DFT results

crystal & space group & case & measured & method & remark & result \\
\hline
Al₂Pd₅U & I4/mmm, no. 139 & - & - & HISS & - & density of states within about 0.2 eV of the Fermi level 0.202 states/eV per atom; spin polarisation near the Fermi level 0.84 %; largest spin moment on one atom 1.922 μB \\
AuSn4P2 & C2/m & - & - & r2SCAN meta-GGA & - & density of states within about 0.2 eV of the Fermi level 0.292 states/eV per atom \\
PdAuIn & No. 74 & on the lattice of NiAuIn & - & r2SCAN meta-GGA & doubtful & density of states within about 0.2 eV of the Fermi level 0.315 states/eV per atom \\
NbVSe$_{4}$ & No. 6 & on the lattice of NbMoSe4 & - & PBEsol+SOC & - & density of states within about 0.2 eV of the Fermi level 0.585 states/eV per atom; largest spin moment on one atom 0.991 μB; largest orbital moment on one atom, in size 0.013 μB \\
Pb$_{2}$SnZnTe$_{4}$ & No. 123 & at 6 GPa & - & r2SCAN meta-GGA & - & density of states within about 0.2 eV of the Fermi level 0.175 states/eV per atom \\
Ga$_{5}$Bi$_{2}$AsSb$_{2}$ & No. 119 & - & - & WC & - & density of states within about 0.2 eV of the Fermi level 0.054 states/eV per atom \\
LaGe3 & P63/mmc & on the lattice of EuGe3 & - & r2SCAN meta-GGA & doubtful & density of states within about 0.2 eV of the Fermi level 0.318 states/eV per atom \\
Sc$_{3}$Ni$_{4}$Zn$_{2}$ & No. 12 & on the lattice of Sc3Pd4Zn2 & - & r2SCAN meta-GGA & - & density of states within about 0.2 eV of the Fermi level 0.631 states/eV per atom; shear modulus (Hill average) 23.93 GPa; Young's modulus (Hill average) 62.42 GPa; Poisson's ratio (Hill average) 0.304; longitudinal speed of sound in a polycrystal 3.934 km/s; transverse speed of sound in a polycrystal 2.088 km/s \\
TiMoCo$_{3}$Pt$_{3}$ & No. 115 & -2.25% biaxial strain in the (001) plane & - & r²SCAN-L & - & density of states within about 0.2 eV of the Fermi level 0.784 states/eV per atom; spin polarisation near the Fermi level -35.71 %; largest spin moment on one atom 1.534 μB \\
CoPd$_{3}$ & No. 166 & at 5 GPa & CoPd3 (phase not stated) at ambient pressure: ordered moment = 2 μB (for Co, neutron diffraction) & DFT (PBEsol) & - & density of states within about 0.2 eV of the Fermi level 1.062 states/eV per atom; mean Fermi velocity 3.586 10⁵ m/s; spin polarisation near the Fermi level -47.14 %; largest spin moment on one atom 1.990 μB; orbital moment of the most magnetic element 0.110 μB \\
SrRu$_{2}$Pb$_{2}$ & No. 139 & on the lattice of SrRu2Ge2 & - & PBEsol+SOC & - & density of states within about 0.2 eV of the Fermi level 0.528 states/eV per atom \\
Cr$_{2}$HgN & No. 59 & - & - & DFT (PBEsol) & - & density of states within about 0.2 eV of the Fermi level 0.732 states/eV per atom; spin polarisation near the Fermi level -13.82 % \\
CuCdGe$_{2}$As$_{4}$ & No. 82 & - & - & rev-vdW-DF2 & doubtful: the average over energy may be far from the value at the Fermi level itself, and can even change the other way & density of states within about 0.2 eV of the Fermi level 0.462 states/eV per atom \\
Cd$_{6}$LaSc & No. 123 & - & - & LAK & - & density of states within about 0.2 eV of the Fermi level 0.367 states/eV per atom \\
ordered W$_{0.5}$Mo$_{0.5}$Ni & No. 123 & on the lattice of WMoRu2 & - & MS2 & - & density of states within about 0.2 eV of the Fermi level 1.078 states/eV per atom; mean Fermi velocity 3.358 10⁵ m/s \\
Fe2Cu4SeS3 & Cm & on the lattice of Fe2Pd4SeS3 & - & HSE06 hybrid DFT & doubtful: the run may have ended in a false, metastable or unconverged electronic or spin state & density of states within about 0.2 eV of the Fermi level 0.251 states/eV per atom \\
zinc blende cobalt mononitride & - & +2% biaxial strain in the (110) plane & - & DFT (PBEsol) & - & density of states within about 0.2 eV of the Fermi level 0.725 states/eV per atom; mean Fermi velocity 4.876 10⁵ m/s; energy relative to the unstrained cell 6.137 meV/atom; mean in-plane stress, positive in tension 5.681 GPa \\
Mo2GaC MAX phase & P63/mmc & +6.75% shear strain between [1-100] and [11-20] & - & DFT (PBEsol) & - & density of states within about 0.2 eV of the Fermi level 0.588 states/eV per atom; energy relative to the unstrained cell 19.88 meV/atom; shear stress 7.120 GPa \\
ordered Hg$_{0.8}$Zn$_{0.2}$Se & No. 166 & - & - & BEEF-vdW & - & density of states within about 0.2 eV of the Fermi level 0.443 states/eV per atom \\
V8Hg & I4/mmm & - & - & SCAN+rVV10 & - & density of states within about 0.2 eV of the Fermi level 1.113 states/eV per atom \\
HfTi$_{2}$N & No. 36 & - & - & r2SCAN meta-GGA & - & density of states within about 0.2 eV of the Fermi level 0.594 states/eV per atom \\
CuTi$_{2}$Sb$_{3}$ & No. 115 & +1.8% shear strain between [100] and [001] & - & mBEEF & - & density of states within about 0.2 eV of the Fermi level 0.731 states/eV per atom \\
MnRu2Sb & Fm-3m & - & ordered moment = 4.4 μB (for Mn, neutron diffraction) & OFR2 & - & density of states within about 0.2 eV of the Fermi level 0.648 states/eV per atom; mean Fermi velocity 2.865 10⁵ m/s; spin polarisation near the Fermi level 93.78 %; largest spin moment on one atom 3.547 μB \\
TiRh2Al5 & Cm & - & - & DFT (PBEsol) & - & density of states within about 0.2 eV of the Fermi level 0.523 states/eV per atom \\
RhCu & No. 141 & - & - & r2SCAN meta-GGA & - & density of states within about 0.2 eV of the Fermi level 1.247 states/eV per atom; mean Fermi velocity 2.192 10⁵ m/s \\
Sb (antimony) & No. 221 & - & - & LDA (VWN) & - & density of states within about 0.2 eV of the Fermi level 0.516 states/eV per atom; mean Fermi velocity 15.67 10⁵ m/s \\
rock-salt YS & Fm-3m & - & - & DFT-LDA & - & density of states within about 0.2 eV of the Fermi level 0.412 states/eV per atom; mean Fermi velocity 9.643 10⁵ m/s \\
BaSrAl4Ge4 & Cmmm & - & - & MS1 & - & density of states within about 0.2 eV of the Fermi level 0.193 states/eV per atom \\
NaOsOBr$_{4}$ & No. 12 & - & - & rev-vdW-DF2 & doubtful: the average over energy may be far from the value at the Fermi level itself, and can even change the other way & density of states within about 0.2 eV of the Fermi level 0.863 states/eV per atom \\
SmScP$_{2}$ & No. 166 & on the lattice of LaScP2 & - & PBEsol+SOC & - & density of states within about 0.2 eV of the Fermi level 2.512 states/eV per atom; largest spin moment on one atom 5.181 μB; largest orbital moment on one atom, in size 2.205 μB \\
HNiO$_{2}$ & No. 31 & - & - & BEEF-vdW & - & density of states within about 0.2 eV of the Fermi level 0.309 states/eV per atom \\
Mg$_{3}$LuTe$_{4}$ & No. 65 & - & - & DFT (PBEsol) & - & density of states within about 0.2 eV of the Fermi level 0.353 states/eV per atom \\